Ba2Zn2As2O in C2/m; r2SCAN; elastic modulus c44 30.6 GPa; elastic modulus c55 34.5 GPa; elastic modulus c66 30.3 GPa; elastic modulus c15 2.3 GPa; elastic modulus c25 11.2 GPa; elastic modulus c35 -0.7 GPa
LaCeSbO2 in I4mm; r2SCAN; total magnetic moment per atom 0.00 μB per atom
SrPtBi3 in Pmn2_1; r2SCAN+rVV10; average volume per atom 29.8 Å³ per atom
La2MgNi2 in Immm; r2SCAN; local magnetic moment on Ni 0.10 μB
YCo2 in P6/mmm; r2SCAN; shear modulus 49.5 GPa; modulus of elasticity 129 GPa; negative ratio of transverse to axial strain 0.30; theoretical density 6.51 g cm⁻³; bulk modulus −V(∂P/∂V) 104 GPa; universal anisotropy 0.26
ordered CdTe0.5S0.5 in I-42d; r2SCAN+rVV10; n-type DOS effective mass 0.12 m0; effective DOS Nc (T = 300 K) 1e+18 cm^-3; energy of the next conduction band above the lowest one 1.82 eV; effective mass (holes) 0.70 m0; valence band DOS mass 0.77 m0; Nv at room temperature 1.7e+19 cm^-3
SrPdSnSi2 in I4mm; r2SCAN; density of states at the Fermi level 0.34 per eV per atom
KPb2MoF8 in P2/m; r2SCAN+U; electron effective mass 0.95 m0
AgCrMo2O8 in P-3m1; r2SCAN+U; average volume per atom 14.6 Å³ per atom
CoSCl in C2/m; r2SCAN+rVV10; average volume per atom 17.5 Å³ per atom
Cu2NiSnSe4 in P1; HSE06; theoretical band-gap energy 1.05 eV; vs measured: Cu2NiSnSe4 (I-4): band gap = 1.1 eV (powder, diffuse reflectance)
Sr7V4Te12O41 in P-1; r2SCAN; band gap pressure coefficient -85.3 meV/GPa; theoretical V(dE_g/dV) 3.27 eV; theoretical rate of change of the minimum vertical gap with the natural logarithm of volume 3.22 eV; bulk modulus −V(∂P/∂V) 38.3 GPa
Sr2Pt4Zn5 in Fmmm; r2SCAN; minimum platinum–zinc bond distance d_min 2.50 Å; minimum strontium–platinum bond distance d_min 3.20 Å
Ta3Nb6Mo in P2_1/m; r2SCAN; minimum niobium–molybdenum bond distance d_min 2.77 Å; shortest Nb–Nb bond length 2.79 Å; minimum tantalum–niobium bond distance d_min 2.82 Å
CePr2SmN4 in P2/m; r2SCAN; minimum cerium–nitrogen bond distance d_min 2.47 Å; minimum samarium–nitrogen bond distance d_min 2.53 Å; minimum praseodymium–nitrogen bond distance d_min 2.59 Å
Rb3La2PaSe6 in C2/m; r2SCAN+rVV10; mean Rb Bader volume 28.8 Å3; mean La Bader volume 22.9 Å3; mean Pa Bader volume 22.9 Å3; mean Se Bader volume 39.7 Å3
NaSr3PdO6 in R-3c; r2SCAN; average volume per atom 13.9 Å³ per atom
Ca3Au2Si4 in C2/m; r2SCAN; Au 5d electron count per atom (filled states) 9.6; DOS-weighted average of E − EF over occupied Au 5d states -5.55 eV; Si 3p electron count per atom (filled states) 3.5; DOS-weighted average of E − EF over occupied Si 3p states -3.10 eV
Ca2AgAu4Sn3 in P-4m2; r2SCAN; average volume per atom 23.6 Å³ per atom
CsAg2NbBr8 in P-1; r2SCAN+rVV10; Cs 5p electron count per atom (filled states) 6.0; band center ε_5p − E_VBM of occupied Cs states -7.79 eV; Ag 4d electron count per atom (filled states) 9.9; band center ε_4d − E_VBM of occupied Ag states -2.74 eV; Nb 4d electron count per atom (filled states) 3.6; Br 4p electron count per atom (filled states) 5.4
Sr2Ir3ZnGe4 in P-4m2; r2SCAN; ρλ figure of merit along the worst transport axis 36.2 ×10⁻¹⁶ Ω m²
AcCO in C2/m; r2SCAN shifted to the HSE06 gap; photon energy hν at the 1 per micron onset of direct absorption 4.98 eV; theoretical energy difference ΔE (absorption onset minus band gap) 0.38 eV; photon energy hν at the 10 per micron onset of direct absorption 5.31 eV; direct contribution to the absorption coefficient at 589 nm 0.00 per μm; ideal solar conversion efficiency of a 0.5 micron thick PV cell without phonon-assisted absorption 0.0 %
Zr3C2 in Fddd; r2SCAN; reflectance at a wavelength of 450 nm 37 %; reflectance at a wavelength of 550 nm 42 %; reflectance at a wavelength of 633 nm 46 %; reflectance at a wavelength of 650 nm 46 %
SbNS2Cl6 in Immm; r2SCAN+rVV10; heat of formation -0.53 eV/atom